Calculated properties

Crystal; Symmetry; Case; Functional; Remark; Result; expt.
alpha2-Ti₃Al; -; -; DFT-PBEsol; -; V/N 16.1 Å³ per atom; volume = 16.72 Å³/atom (300 K, diffraction)
Rb₄HfS₄; I4̄2m; external pressure of 1 GPa; DFT-HSE06; -; theoretical band gap E_g 3.40 eV; -
TaMn₂B₄; Immm; -; PBEsol+DMFT; -; "maximum long-time d-shell magnetic moment in the paramagnetic phase 1.503 μB; maximum short-time (τ = 0) d-shell moment 2.342 μB"; -
SmSc₂O₄Cl; P4/mmm; -; LDA+U+SOC; -; magnetic moment 0.62 μ_B/atom; -
IrRh3; Pm-3m; -; PET-OMat-S (machine-learned potential); -; heat of formation -0.01 eV atom⁻¹; -
NaSbO₃; Cmcm; ε_[010] = +1%, uniaxial; DFT-PBEsol; -; V/N 11.7 Å³ per atom; unstrained NaSbO3 (R-3): volume = 12.92 Å³/atom (diffraction)
TiRu5CoAl5; I-4m2; -; PET-OMat-S (machine-learned potential); -; incompressibility 193 GPa; -
AuNCO; Pm; -; r2SCAN+rVV10; -; electron effective mass m* 0.55 m0; -
C₅H₁₃Cl₃N₂Cd; P2₁; -; r2SCAN+D3(BJ); doubtful; directionally averaged hole effective mass (harmonic mean) 3.190 m0; -
PuS; P63/mmc; started as NiAs type; PBEsol+SOC; -; magnetic moment 2.59 μ_B/atom; -
delafossite ScCuO₂; R3̄m; (0001)-plane biaxial strain: +1.5%; QSGW; -; theoretical band gap E_g 4.88 eV; unstrained ScCuO2 (3-layer polytype, R-3m): optical gap = 3.88 eV (powder, UV-vis absorption spectra)
Mo₄Ir₂PtAg; Pmm2; (001)-plane biaxial strain: +0.75%; DFT-r2SCAN; -; "lattice constant a 2.774 Å; unit cell dimension b 4.508 Å; c-axis lattice parameter 9.777 Å; mass density 14.55 g/cm^3; mean nearest-neighbor separation 2.757 Å; minimum first-shell distance around Mo 2.739 Å"; -